Computed values

According to DFT-LDA, SnCeO$_4$ [P4/nmm] (superlattice with 2/2 periodicity) has a volume of 12 Å³/atom.

At the r²SCAN level, MgSr$_2$Sb$_2$ [Cmc2$_1$] shows a volume of 34 Å³/atom.

According to HSE, eta-Ti$_3$N$_2$ [R-3m] (under 5 GPa pressure) has a volume of 11 Å³/atom.

At the SCAN level, Sr2HgGe [I4/mmm] shows a volume of 29 Å³/atom.

Measurements on RhLaAs (I41md) find a volume of 21.84 Å³/atom (diffraction). According to HSE, RhLaAs [I4$_1$md] has a volume of 22 Å³/atom.

According to GGA-PBEsol, NiRu$_2$Sc$_3$ [P4/mmm] has a volume of 16 Å³/atom.

According to vdW-DF3-opt1, InAgCu$_3$ [Cm] (under 5 GPa pressure) has a volume of 14 Å³/atom.

According to r²SCAN, Mg$_2$CaEuLa$_2$ [I4/mmm] has a volume of 35 Å³/atom.

At the GGA-PBEsol level, AlGa$_3$InSb$_5$ [Imm2] shows a volume of 30 Å³/atom.

At the r²SCAN level, SnCN$_2$ [P6$_3$/mmc] shows a volume of 16 Å³/atom.

According to r²SCAN, KVCl6 [F-43m] has a volume of 28 Å³/atom.

According to PET-OMAD-S+D3(BJ) (machine-learned potential), In$_3$Tl$_2$P$_3$S$_3$ [Pm] has a volume of 26 Å³/atom.

At the MACE-MPA-0 (machine-learned potential) level, Al$_3$BN$_2$P$_2$ [P3m1] shows a volume of 13 Å³/atom.

At the PET-MAD-S 1.6 (machine-learned potential) level, Ga$_2$In$_2$S$_2$TeSe [Pm] (remark: doubtful: it relaxed to a cell whose proportions differ from the given one's by over 8%) shows a volume of 27 Å³/atom.

According to rVV10, SnHf$_2$S$_2$Se$_4$ [P3m1] has a volume of 25 Å³/atom.

According to PET-OMat-S+D3(BJ) (machine-learned potential), AlInP$_2$ [P3m1] (-0.75% axial strain in the [0001] direction) has a volume of 23 Å³/atom.

According to HSE06+D3(BJ), Ti$_2$ZrSe$_6$ [P-3m1] (-3.6% axial strain in the [1-100] direction) has a volume of 21 Å³/atom.

Experimentally, unstrained SnZnCu2Se4 (I-42m) has a volume of 22.93 Å³/atom (diffraction). According to DFT-LDA, stannite-type SnZnCu$_2$Se$_4$ (-1% isotropic strain within the (110) plane) has a volume of 22 Å³/atom.

According to MACE-MPA-0 (machine-learned potential), NaLaPbSeTe$_2$ [Cmcm] has a volume of 32 Å³/atom.

At the PET-OMat-S (machine-learned potential) level, Cu$_2$BaGeS$_3$Se [P1] (-1% isotropic strain within the (100) plane) (remark: doubtful: this method may have relaxed the cell to another structure than the given one) shows a volume of 24 Å³/atom.

According to GGA-PBEsol, Zr3NbGa2N2 [P3m1] has a volume of 15 Å³/atom.

According to DFT-LDA, Hf2Nb5 [R-3m] has a volume of 18 Å³/atom.

At the PET-OMat-S (machine-learned potential) level, CuBSSe [I2$_1$2$_1$2$_1$] shows a volume of 16 Å³/atom.

According to r²SCAN+D3(BJ), Zn$_6$S$_5$Se [P31m] has a volume of 20 Å³/atom.